| formula | space group | functional | V/N [A^3/atom] | measured |
|---|---|---|---|---|
| Sm3Cu4Si4 (samarium copper silicide) | Immm | r2SCAN meta-GGA | 17.5 | - |
| Cs3MgH5 (cesium magnesium hydride) | P4/mmm | r2SCAN meta-GGA | 22.3 | Cs3MgH5 (I4/mcm): volume 24.90 Å³/atom (diffraction) |
| germanium disulfide (GeS2) | P4_2/nmc | r²SCAN+rVV10 | 22.2 | GeS2 (I-42d): volume 22.88 Å³/atom (diffraction) |
| HfNF | Fmmm | r2SCAN meta-GGA | 13.3 | - |
| Cu11Sb3 (copper antimonide) | Amm2 | r2SCAN meta-GGA | 14.0 | volume 13.92 Å³/atom (diffraction) |
| Mo9Ge (molybdenum germanide) | R-3m | r2SCAN meta-GGA | 15.5 | - |
| TaK2AsO6 | Fm-3m | r2SCAN meta-GGA | 11.4 | - |
| Cs2LiRhI6 (cesium lithium rhodium iodide) | P-3m1 | r²SCAN+rVV10 | 37.7 | - |
| Cs2Pt2Ge (cesium platinum germanide) | Immm | DFT (PBE) | 47.9 | - |
| sodium borohydride (NaBH4) | P4_2/nmc | r2SCAN meta-GGA | 8.9 | - |
| VRh5Te2S2 | P4mm | r²SCAN+rVV10 | 17.2 | - |
| Co4Zn3Ge3 (cobalt zinc germanide) | C222 | r2SCAN meta-GGA | 13.5 | - |
| NbCd3 intermetallic | Pm-3m | DFT (PBEsol) | 18.9 | volume 18.72 Å³/atom (diffraction) |
| KBa3(N3)Te3 | P2/m | r2SCAN meta-GGA | 34.7 | - |
| BaSrF4 | P4/nmm | r²SCAN+rVV10 | 17.7 | - |
| CsCu2I3 (cesium copper iodide) | Cmcm | r²SCAN+rVV10 | 33.9 | volume 34.94 Å³/atom (diffraction) |